Formula  Symmetry  Case  Functional  Remark  Result  expt.
monoclinic Mg5Zn3S4Se4  Cm  -  PET-MAD-S 1.6 (machine-learned potential)  -  lowest zone-center optical phonon frequency (negative if imaginary) 47.22 1/cm  -
monoclinic InSb3Te6  Cm  +3.6% shear, axes [001] and [010]  r2SCAN+D3(BJ)  -  calculated direct band gap 0.696 eV  -
cubic Pt-Li compound PtLi4  Im-3m  -  PBE  -  density of states within about 0.2 eV of the Fermi energy 0.225 states/eV per atom  -
tetragonal SrZrO3  I4/mcm  -2.4% biaxial strain in the (001) plane  PBEsol  -  E_strain 15.51 meV atom⁻¹; ⟨σ_∥⟩ (tension positive) -7.516 GPa  -
face-centered cubic cobalt  -  -  LDA  -  volume per atom 10.1 Å^3/atom  volume = 11.13 Å³/atom (291 K, diffraction)
trigonal SrSnI2 (strontium tin iodide)  P-3m1  -  SevenNet-l3i5 (machine-learned potential)  -  bulk modulus K 19 GPa  -
cubic Mg3Fe3As4 (magnesium iron arsenide)  P-43m  -  PBE  not the ground state; doubtful  density of states within about 0.2 eV of the Fermi energy 0.564 states/eV per atom  -
TiPt2NiSi4  Pm  +0.8% biaxial strain in the (010) plane  PBE  -  maximum first-shell Ni–neighbour separation r_max 2.933 Å; perpendicular strain ε_⊥ along the (010) normal -1.108 %  -